Calculated properties

Calculations on Ti4Ta3VC8 in C2/m (-2.4% [001] uniaxial strain) with GGA-PBE (remark: doubtful: the average over energy may be far from the value at the Fermi level itself, and can even change the other way) yield a N(E) within ~0.4 eV of EF of 0.342 states/eV per atom.

Calculations on HfW2ZrO8 in P2/m with AM05 yield a N(E) within ~0.4 eV of EF of 0.541 states/eV per atom.

Calculations on NbWTi2O8 in Cm (-0.5% (001) biaxial strain) with GGA-PBEsol yield a N(E) within ~0.4 eV of EF of 0.232 states/eV per atom, a strain energy Es of 0.973 meV atom⁻¹ and an average in-plane stress (tensile positive) of -2.293 GPa.

With r2SCAN+D3(BJ)-ATM+SOC, we obtain for Bi2Te in P-3m1 (in the unit cell of Bi2Se) a N(E) within ~0.4 eV of EF of 0.366 states/eV per atom.

Calculations on C14 Laves phase TiFe2 (+3% [11-20] uniaxial strain) with GGA-PBEsol yield a N(E) within ~0.4 eV of EF of 1.310 states/eV per atom, a spin polarization near the Fermi level of -10.55 %, a largest local spin magnetic moment μ_spin of 1.073 Bohr magnetons and an axial stress under uniaxial loading (tensile positive) of 6.504 GPa. Experimentally, TiFe2 (P63/mmc) has an ordered moment of 1.4 μB (for Fe, the largest, on the 6h site, at 4 K).

Calculations on ScBP2 in Amm2 (at 12 GPa) with WC yield a N(E) within ~0.4 eV of EF of 0.230 states/eV per atom.

With PBE+D4, we obtain for Cu2SbI in P3m1 a N(E) within ~0.4 eV of EF of 0.299 states/eV per atom.

With r²SCAN, we obtain for ZnCdCuO3 in P4mm a N(E) within ~0.4 eV of EF of 0.272 states/eV per atom, a spin polarization near the Fermi level of -6.06 % and a largest local spin magnetic moment μ_spin of 0.282 Bohr magnetons.

Calculations on NbW2MoSi8 in P2/m with LDA yield a N(E) within ~0.4 eV of EF of 0.237 states/eV per atom.

With LDA, we obtain for MgTi4O8 in R-3m a N(E) within ~0.4 eV of EF of 0.336 states/eV per atom.

Calculations on Hf3Mo2CrN6 in P3m1 with r²SCAN (remark: not the ground state) yield a N(E) within ~0.4 eV of EF of 0.326 states/eV per atom, a spin polarization near the Fermi level of 4.60 % and a largest local spin magnetic moment μ_spin of 2.148 Bohr magnetons.

Calculations on NbVO4 in Pmn21 with GGA-PBEsol yield a N(E) within ~0.4 eV of EF of 0.445 states/eV per atom, a spin polarization near the Fermi level of 65.04 % and a largest local spin magnetic moment μ_spin of 1.599 Bohr magnetons.

With PBE+D3(BJ), we obtain for FeZnAsCl in Cm (+1.2% (001) biaxial strain) (remark: doubtful) a N(E) within ~0.4 eV of EF of 0.727 states/eV per atom.

Calculations on HfNbO4 in I41/a with GGA-PBE (remark: doubtful) yield a N(E) within ~0.4 eV of EF of 0.631 states/eV per atom.

With LDA, we obtain for Ta4RuAl11 in C222 a N(E) within ~0.4 eV of EF of 0.411 states/eV per atom.

Calculations on chromium diselenide in Fd-3m with GGA-PBE yield a N(E) within ~0.4 eV of EF of 0.586 states/eV per atom, a spin polarization near the Fermi level of 64.34 % and a largest local spin magnetic moment μ_spin of 2.893 Bohr magnetons.

With rVV10, we obtain for Ni3AgN in Pm-3m a N(E) within ~0.4 eV of EF of 0.903 states/eV per atom.

With GGA-PBEsol, we obtain for L12 MnZn3 (NSP calculation) (remark: doubtful) a N(E) within ~0.4 eV of EF of 0.922 states/eV per atom.

With LDA, we obtain for Sn5SbAs6 in Cm a N(E) within ~0.4 eV of EF of 0.392 states/eV per atom.

Calculations on RuCo4Si10 in R-3m (+3% uniaxial deformation along [0001], cell otherwise fixed) with GGA-PBE yield a N(E) within ~0.4 eV of EF of 0.378 states/eV per atom, a strain energy Es of 9.276 meV atom⁻¹ and an axial stress under uniaxial loading (tensile positive) of 7.470 GPa.

Calculations on Sb3Al3P5As in Pmm2 (on the lattice of Ga3Al3P5As) with r²SCAN yield a N(E) within ~0.4 eV of EF of 0.294 states/eV per atom.

Calculations on NbWCr2N2 in P4/nmm (+0.75% biaxial strain in the (100) plane) with GGA-PBE yield a N(E) within ~0.4 eV of EF of 0.452 states/eV per atom, a strain energy Es of 1.895 meV atom⁻¹ and an average in-plane stress (tensile positive) of 3.704 GPa.

With GGA-PBEsol, we obtain for HfVO4 in Pc (-1% (001) biaxial strain) a N(E) within ~0.4 eV of EF of 0.356 states/eV per atom, a spin polarization near the Fermi level of 95.48 %, a largest local spin magnetic moment μ_spin of 0.981 Bohr magnetons, a strain energy Es of 2.636 meV atom⁻¹ and an average in-plane stress (tensile positive) of -3.795 GPa.

Calculations on TaVN2 in P-6 (applied [1-100]–[11-20] shear of +1.8%) with optB88-vdW yield a N(E) within ~0.4 eV of EF of 0.229 states/eV per atom.